Within PBEsol, Y5Ni2Bi [I4/mcm] (-2.4% isotropic strain within the (001) plane) is found to have an a-axis lattice constant of 7.417 Å, a lattice constant c of 13.90 Å, a mass density of 6.695 g cm⁻³, a mean NN distance of 2.881 Å, a shortest Ni nearest-neighbour distance of 2.757 Å and a distance from nickel to the furthest atom in its first coordination sphere of 2.902 Å.

Within PBEsol, MgGeO2 [Amm2] is found to have an a-axis lattice constant of 3.005 Å, a cell parameter along the b axis of 3.088 Å, a lattice constant c of 9.966 Å, a mass density of 4.630 g cm⁻³, a mean NN distance of 1.984 Å and a shortest Ge nearest-neighbour distance of 1.967 Å.

Within PBE, gamma-MoC [P-6m2] (at p = 12 GPa) is found to have an a-axis lattice constant of 2.882 Å, a lattice constant c of 2.803 Å, a mass density of 8.888 g cm⁻³, a mean NN distance of 2.176 Å, a shortest Mo nearest-neighbour distance of 2.176 Å and a distance from molybdenum to the furthest atom in its first coordination sphere of 2.176 Å. Experiment gives MoC (γ, WC type, P-6m2) at ambient pressure a = 2.9, c = 2.82 Å (phase in sintered diamond-Mo composite, X-ray diffraction). Experiment gives MoC (γ, hexagonal, P-6m2) at ambient pressure a density of 8.65 g/cm³.

tetragonal YC2 [I4/mmm] was studied in PBE, where its a-axis lattice constant equals 3.677 Å, its lattice constant c equals 6.191 Å, its mass density equals 4.479 g cm⁻³, its mean NN distance equals 1.683 Å, its shortest C nearest-neighbour distance equals 1.302 Å and its distance from carbon to the furthest atom in its first coordination sphere equals 1.302 Å. As measured, it has a = 3.664, c = 6.169 Å (diffraction) and a density of 4.528 g/cm³ (CaC2 type).

Within PBE+D3(BJ), WSeTe [P-6m2] (+1% isotropic strain within the (0001) plane) is found to have an a-axis lattice constant of 3.419 Å, a lattice constant c of 13.22 Å, a mass density of 9.684 g cm⁻³, a mean NN distance of 2.638 Å, a shortest W nearest-neighbour distance of 2.565 Å and a distance from tungsten to the furthest atom in its first coordination sphere of 2.712 Å.

ordered Sn0.75Ge0.25O [Cm] (at p = 3 GPa) was studied in rVV10, where its a-axis lattice constant equals 4.928 Å, its cell parameter along the b axis equals 4.693 Å, its lattice constant c equals 11.35 Å, its mass density equals 6.232 g cm⁻³, its mean NN distance equals 2.087 Å and its shortest Ge nearest-neighbour distance equals 1.938 Å.

Within PBEsol, Hf2CN [R-3m] (+0.75% uniaxial strain parallel to [0001]) is found to have an a-axis lattice constant of 3.217 Å, a lattice constant c of 31.71 Å, a mass density of 13.42 g cm⁻³, a mean NN distance of 2.257 Å, a shortest N nearest-neighbour distance of 2.251 Å and a distance from nitrogen to the furthest atom in its first coordination sphere of 2.315 Å.

Within PBEsol, NiMn [P4/mmm] (-0.75% uniaxial strain parallel to [001]) is found to have an a-axis lattice constant of 2.487 Å, a lattice constant c of 3.546 Å, a mass density of 8.607 g cm⁻³, a mean NN distance of 2.487 Å, a shortest Ni nearest-neighbour distance of 2.487 Å and a distance from nickel to the furthest atom in its first coordination sphere of 2.497 Å. Experiment gives unstrained NiMn (P4/mmm) a = 2.61, c = 3.49 Å (diffraction).